In experiments on MgAl2C2 (P-3m1), the volume is 11.49 Å³/atom (298 K, diffraction). According to r²SCAN, T2-MgAl2C2 [P-3m1] has a cell volume per atom of 11.4 Å3/atom. At the DFT-LDA level, barium magnesium telluride (BaMgTe2) [R3m] (remark: doubtful: it includes the strain energy of another functional's geometry) shows a ΔE_f of -1.22 eV atom⁻¹. At the GGA-PBEsol level, Cd3In3P3Se2S [Cm] (at 1.5 GPa) shows a cell volume per atom of 25.5 Å3/atom. According to WC, Zn4VPN6 [Cm] (remark: doubtful: it includes the strain energy of another functional's geometry) has a ΔE_f of -0.46 eV atom⁻¹.